{"formula": "HfMoN2", "sg": "P-6m2, #187", "case": "10 GPa", "xc": "DFT (r2SCAN)", "atomic volume [Å³/atom]": 10.6}
{"formula": "AlNi", "sg": "Amm2, #38", "case": "Amm2 starting geometry", "xc": "DFT (PBE)", "atomic volume [Å³/atom]": 12.5, "expt.": "AlNi (Pm-3m): volume = 11.96 Å³/atom (diffraction)"}